Computed values

ZrSiO4 in F222
functional: DFT (PBEsol)
average volume per atom: 19.0 Å3/atom
lab value: ZrSiO4 (I41/amd): volume 10.88 Å³/atom (diffraction)

CuPt-type In0.5Ga0.5As, biaxially strained by +4.5% in the (0001) plane
functional: DFT (PBE)
strain energy: 35.40 meV atom⁻¹
mean in-plane normal stress in the tension-positive convention: 4.318 GPa